DFT results

## Zn₂PbO₃ [Immm, orthorhombic], P = 5 GPa
DD-RSH-CAM+SOC results
calculated energy band gap: 3.0 eV

## Ge₃Bi₂Te₆ [R-3m, rhombohedral], +5.4% [1-100]/[0001] shear strain
vdW-DF3-opt2 results
remark: doubtful
orientationally averaged effective hole mass (harmonic average): 0.166 m_e

## mercury tungstate [Cmcm, orthorhombic]
r2SCAN0 results
remark: doubtful: it includes the strain energy of another functional's geometry
energy relative to the I41/a phase: 25.75 meV per atom

## InSbS₃Se [P1, triclinic]
DFT-PBEsol results
remark: doubtful: it relaxed to a cell whose proportions differ from the given one's by over 8%
v_t (polycrystal): 1.370 km/s
θ_D from elastic constants: 150.0 K

## HgLiNaTe₂ [I-4m2, tetragonal]
DFT (LDA) results
remark: doubtful: the cell is unstable against strain in DFT
elastic constant C11: 54.48 GPa
elastic constant C12: 8.14 GPa
elastic constant C13: 14.78 GPa
elastic constant C33: 64.05 GPa
elastic constant C44: -13.68 GPa

## InGaCl6 [C2]
PET-OMat-S+D3(BJ) (machine-learned potential) results
volume: 25 A^3/atom

## LiSr2AuO4 [P4/mmm]
hybrid DFT (HSE06) results
calculated E_g^dir: 3.042 eV
orientationally averaged effective hole mass (harmonic average): 1.336 m_e

## NiPt₂Co₃Pd₂ [I-4m2, tetragonal]
hybrid DFT (HSE06) results
calculated energy band gap: 0.0 eV

## Pb2BiTaO6 [P4/mmm]
DFT (r2SCAN) results
volume: 15 A^3/atom

## C₁₂H₁₈Cd₂Cl₄N₆Te₂ [P-1, triclinic]
DFT (LDA) results
remark: doubtful
m_e*: 4.23 m_e

## A15 Ti3Ir [Pm-3n], +2% uniaxial strain along [001]
DFT (LDA) results
volume: 15 A^3/atom
measured: unstrained Ti3Ir (Pm-3n): volume 15.64 Å³/atom (diffraction)

## dry ice (carbon dioxide), P = 0.5 GPa
rev-vdW-DF2 results
remark: doubtful
orientationally averaged effective hole mass (harmonic average): 4.262 m_e

## beta-arsenic telluride [R-3m, rhombohedral], +2.25% biaxial strain parallel to (0001), zero out-of-plane strain
PET-OMat-S+D3(BJ) (machine-learned potential) results
strain energy: 9.270 meV per atom
mean biaxial stress (tension positive): 2.291 GPa

## CsLaS2 [R-3m], +1.6% biaxial strain in the (11-20) plane
DFT-PBEsol results
calculated E_g^dir: 2.510 eV

## In₄Au [I4₁/a, tetragonal]
MACE-MPA-0 (machine-learned potential) results
K_0: 40 GPa

## BaRbTeF [P4/nmm, tetragonal]
PET-MAD-S 1.6+D3(BJ) (machine-learned potential) results
minimum optical phonon frequency ω_min at the Γ point (imaginary modes negative): 46.82 cm-1